{"compound": "MnF2", "space_group": "Pbcn", "method": "HSE06", "volume [Å³/atom]": 13.0, "experiment": "MnF2 (P42/mnm): volume = 13.11 Å³/atom (diffraction)"}
{"compound": "TiNbRu2", "space_group": "#123", "method": "GGA-PBEsol", "volume [Å³/atom]": 14.8}
{"compound": "LuMgHf2N4", "space_group": "#74", "method": "GGA-PBEsol", "volume [Å³/atom]": 11.6}
{"compound": "Pd4CdSi3", "space_group": "Pmn21", "method": "r²SCAN", "volume [Å³/atom]": 15.6}
{"compound": "AlTeBr", "space_group": "#61", "method": "HSE06+D3", "volume [Å³/atom]": 31.3}
{"compound": "CrRh3O6", "space_group": "#146", "method": "r²SCAN", "volume [Å³/atom]": 10.4}
{"compound": "GeWO4", "space_group": "#198", "method": "r²SCAN+U", "volume [Å³/atom]": 16.2}
{"compound": "Y2SnTe7", "space_group": "#65", "method": "optB86b-vdW", "volume [Å³/atom]": 30.8}
{"compound": "Ti3NbN4", "space_group": "#166", "method": "r²SCAN", "volume [Å³/atom]": 9.8}
{"compound": "MgHfGa2", "space_group": "#123", "method": "GGA-PBEsol", "volume [Å³/atom]": 17.2}
{"compound": "Be2Al3BS8", "space_group": "#81", "method": "r²SCAN", "volume [Å³/atom]": 17.7}
{"compound": "Ca6SnO8", "space_group": "#225", "method": "HSE06", "volume [Å³/atom]": 14.4}
{"compound": "L10 NiPd", "space_group": "#123", "method": "r²SCAN", "volume [Å³/atom]": 12.9}
{"compound": "BiCoTeO6", "space_group": "P-31c", "method": "r²SCAN+U", "volume [Å³/atom]": 12.4}
{"compound": "CsZnInAs2", "space_group": "#119", "method": "HSE06+D3", "volume [Å³/atom]": 26.6}
{"compound": "Hf7TiO16", "space_group": "#2", "method": "HSE06", "volume [Å³/atom]": 11.3}